Ce2O3 (P-3m1) by r2SCAN meta-GGA -> volume 15.7 Å³/atom; vs experiment: Ce2O3 (P321): volume = 15.80 Å³/atom (diffraction)